DFT results

When Ra(IO3)2 (No. 15) is calculated with DFT (PBE), the calculated band gap is 3.61 eV.
When Rb2AuRhI6 (No. 14) is calculated with HSE06 hybrid DFT, the calculated band gap is 0.46 eV.
We ran HSE06 hybrid DFT on BaGeBr6 (R-3) and found that its calculated band gap is 1.84 eV.
When BiInO3 (No. 62) is calculated with HSE06 hybrid DFT, the calculated band gap is 3.74 eV.
When Rb2WO4 (No. 12) is calculated with HSE06 hybrid DFT, the calculated band gap is 6.17 eV.
When Pd3Bi (Pmmn) is calculated with r2SCAN meta-GGA, the calculated band gap is 0.00 eV.
When K3Na(NO3)4 (R-3) is calculated with r2SCANh, the calculated band gap is 3.85 eV.
We ran HSE06 hybrid DFT on MgSnN2 (No. 166) and found that its calculated band gap is 3.09 eV. As measured, MgSnN2 (alloy, Fm-3m) has a band gap of 2.3 eV.